Benchmark for Li5Sn2 (R-3m)

Lattice constant a
- calculated, PBEsol: 4.666 Å
- calculated, PBE: 4.71 Å
- calculated, r²SCAN: 4.7 Å
- lab: 4.74 Å (diffraction)

Volume
- calculated, PW91: 18.29 Å³/atom
- calculated, r²SCAN+rVV10: 17.85 Å³/atom
- calculated, LDA: 16.81 Å³/atom
- calculated, PET-OMat-S (machine-learned potential): 18.13 Å³/atom
- calculated, r²SCAN: 18.04 Å³/atom
- calculated, PBEsol: 17.56 Å³/atom
- calculated, PBE: 18.09 Å³/atom
- calculated, MACE-MPA-0 (machine-learned potential): 18.05 Å³/atom
- calculated, PET-OMAD-S (machine-learned potential): 17.5 Å³/atom
- lab: 18.37 Å³/atom (diffraction)

Formation energy
- calculated, PBEsol: -0.434 eV/atom
- calculated, PET-OMat-S (machine-learned potential): -0.412 eV/atom
- calculated, r²SCAN+rVV10: -0.441 eV/atom
- calculated, PET-OMAD-S (machine-learned potential): -0.432 eV/atom
- calculated, LDA: -0.464 eV/atom
- calculated, MACE-MPA-0 (machine-learned potential): -0.403 eV/atom
- calculated, PW91: -0.415 eV/atom
- calculated, PBE: -0.406 eV/atom
- calculated, r²SCAN: -0.436 eV/atom
- lab: -282 kJ/mol, or -0.417 eV/atom (formation enthalpy, δ)

Lattice constant c
- calculated, r²SCAN: 19.62 Å
- calculated, PBEsol: 19.56 Å
- calculated, PBE: 19.75 Å
- lab: 19.85 Å
- lab: 19.83 Å (diffraction)

Density
- calculated, r²SCAN+rVV10: 3.62 g/cm³
- calculated, r²SCAN: 3.58 g/cm³
- calculated, PBEsol: 3.676 g/cm³
- calculated, PBE: 3.568 g/cm³
- lab: 3.56 g/cm³
- lab: 3.5 g/cm³ (rhombohedral, directly measured density)
- lab: 3.54 g/cm³ (rhombohedral, from lattice constants)